With GLLB-SC, we obtain for Ga₅AlP₆ [P3m1] (+0.5% uniaxial strain along [1-100]) a computed smallest direct gap of 2.205 eV.

With r²SCAN, we obtain for Al2Se3 [R3] a computed smallest direct gap of 1.684 eV. As measured, Al2Se3 (defect wurtzite, P63mc) has a band gap of 3.1 eV (300 K).

With PBE0@PBE, we obtain for Y₂ZrN₂S₂ [P-6m2] a computed smallest direct gap of 2.788 eV.

With PBE0@PBE, we obtain for YLuO3 [P3m1] a computed smallest direct gap of 6.662 eV.

Calculations on ScTaO4 [P21] (on the lattice of YTaO4) with LDA yield a computed smallest direct gap of 3.247 eV.

Calculations on β-tridymite silica (-3% uniaxial strain along [1-100], other dimensions held) with GLLB-SC yield a computed smallest direct gap of 10.17 eV. Experimentally, unstrained SiO2 (P42/mnm) has an optical gap of 8.75 eV (single crystal, 290 K, optical absorption threshold).

Calculations on ordered NaTa₀.₅Nb₀.₅O₃ [P4/mmm] with revPBE yield a computed smallest direct gap of 2.091 eV.

Calculations on lithium hexafluorostannate [P-31m] (+1% uniaxial strain along [11-20], other dimensions held) with PBEsol yield a computed smallest direct gap of 4.923 eV.

With GW (G₀W₀@PBE), we obtain for ordered Si₀.₅Sn₀.₅ [P6₃mc] (-1% uniaxial strain along [1-100]) a computed smallest direct gap of 0.594 eV.

With HSE06@PBE, we obtain for HfZr3O8 [P-4m2] (+1.2% uniaxial strain along [001]) a computed smallest direct gap of 6.178 eV.

With PBEsol, we obtain for In₃GaAl₂N₆ [Cm] (-1.2% biaxial strain in the (001) plane) a computed smallest direct gap of 0.871 eV.

With PBEsol, we obtain for CsBe₂BO₃F₂ [R32] a computed smallest direct gap of 5.852 eV. When it is measured, the optical gap is 8.23 eV (UV absorption edge).

With AM05, we obtain for Pb2SnTiS6 [Amm2] (at 1 GPa) a computed smallest direct gap of 1.323 eV.

Calculations on KScHf₂O₆ [Amm2] with r2SCAN+D3(BJ) yield a computed smallest direct gap of 4.194 eV.

With HSE06@PBE, we obtain for In₂AlSb₃ [Imm2] a computed smallest direct gap of 0.880 eV.

Calculations on Sc₂GeSiO₇ [Cm] with MS2 yield a computed smallest direct gap of 5.184 eV.

With PBEsol, we obtain for sphalerite (zinc sulfide) a computed smallest direct gap of 2.087 eV. Measurements on it find a band gap of 3.68 eV (cubic, 298 K).

Calculations on MgZnO2 [Pmn21] (+0.5% biaxial strain in the (001) plane) with PBE yield a computed smallest direct gap of 1.823 eV. Experimentally, MgZnO2 (alloy, P63mc) has a band gap of 4.5 eV (film).

With r²SCAN, we obtain for ordered PbZr₀.₅Ti₀.₅O₃ [P4mm] a computed smallest direct gap of 2.485 eV.

Calculations on BaMgF₂Br₂ [Cm] with r²SCAN yield a computed smallest direct gap of 4.684 eV.

With HSE06@PBE, we obtain for CsRbPb2Sn2O7 [P3] (+3% uniaxial strain along [1-100]) (remark: doubtful: the cells may differ in a second way, such as a distortion that only some of them made, so their differences needn't come from the stated change) a computed smallest direct gap of 3.847 eV.

With PBE, we obtain for MoTe₄Br [P-1] a computed smallest direct gap of 0.953 eV.

With PBEsol, we obtain for cerussite (lead carbonate) [Pnma] (on the lattice of CaCO3) a computed smallest direct gap of 2.662 eV. In the lab, unstrained PbCO3 (Pnma) shows a band gap of 4.4 eV.

With PBE, we obtain for lutetium niobate [P2₁] a computed smallest direct gap of 2.807 eV.